Simulation summary

| Compound | Symmetry | Case | Functional | Remark | Result | observed |
|---|---|---|---|---|---|---|
| Ru2TaNbN4 | P3m1 | on the lattice of Ti2TaNbN4 | PBEsol | - | electronic DOS in a window of about ±0.2 eV centered on the Fermi energy 0.572 states/eV per atom | - |
| ZnSnSeTe | Pm, #6 | - | HSE06 | - | calculated band gap 0.47 eV | - |
| LuLaSi2O7 | C2, #5 | - | LDA | - | calculated minimum vertical band gap 4.522 eV | - |
| Au3Cu | I4/mmm | - | EAM (force field) | without LO-TO splitting | highest-frequency Γ mode without LO–TO splitting 171 cm⁻¹ | - |
| SnPbNa2Cl6 | R3, #146 | - | HSE06 | - | lowest Γ-point phonon frequency excluding acoustic modes (imaginary reported as negative) 53.34 cm⁻¹ | - |
| InN | F-43m, #216 | - | PBEsol | - | Poisson's ratio (Voigt–Reuss–Hill average) 0.327; v_L (polycrystal) 5.458 km/s; isotropic aggregate V_S 2.765 km/s; Debye temperature from elastic constants 370.0 K | InN (wurtzite, P63mc): Debye temperature 660 K (calorimetric, calorimetry) |
| Mg2B | P-3m1, #164 | - | PBEsol | - | electrical resistivity at 300 K 6.1 μΩ-cm | - |
| GaB4As2P2Sb | P1, #1 | - | PBEsol | - | enthalpy of formation -0.06 eV per atom | - |
| TiRb2Cl4Br2 | I4/mmm, #139 | (001)-plane biaxial strain: +0.8% | PET-OMat-S+D3(BJ) (machine-learned potential) | without LO-TO splitting | highest-frequency Γ mode without LO–TO splitting 322 cm⁻¹ | - |
| ZrCl4 | I-42m | at 8 GPa | r²SCAN+D3(BJ) | - | V/N 22.7 Å³/atom | ZrCl4 (P2/c) at ambient pressure: volume 27.82 Å³/atom (diffraction) |
| CuMoTiZr | F-43m, #216 | - | PBEsol | - | enthalpy of formation -0.07 eV per atom | - |
| NbTa3As4O4 | P1, #1 | - | HSE06 | - | enthalpy of formation -1.32 eV per atom | - |
| Lu2CaO4 | Fd-3m, #227 | - | TASK | - | CBM effective mass 0.68 m_e | - |
| PtCo3Al4 | P4/mmm | - | PET-OMat-S (machine-learned potential) | - | lowest Γ-point phonon frequency excluding acoustic modes (imaginary reported as negative) 65.31 cm⁻¹ | - |
| Sn2SeTe | Pmmn, #59 | - | PET-OMAD-S (machine-learned potential) | - | V/N 28.7 Å³/atom | - |
| GaIn2P3 | P3m1, #156 | (0001)-plane biaxial strain: -1.5% | r2SCAN | - | V/N 23.4 Å³/atom | - |